Calculated properties

formula; symmetry; system; method; remark; result; observed
rock-salt CaSe; Fm-3m; +2% uniaxial strain along [001]; GW (G0W0@PBE); -; calculated energy gap 3.61 eV; unstrained CaSe (NaCl structure, Fm-3m): band gap = 3.85 eV (2 K, indirect, X-Gamma)
TiNbMo2; Fm-3m; -; PBE; -; cell volume per atom 16.4 Å³/atom; -
niobium phosphide; P-6m2; -; optB88-vdW; without LO-TO splitting; highest Γ-point phonon frequency 356 cm-1; NbP (I41md): highest zone-centre phonon = 391 cm⁻¹ (single crystal, Raman at room temperature)
rhodium diselenide; P4_2/mnm; -; r2SCAN; -; average DOS within approximately ±0.2 eV of the Fermi level 1.218 states/eV per atom; -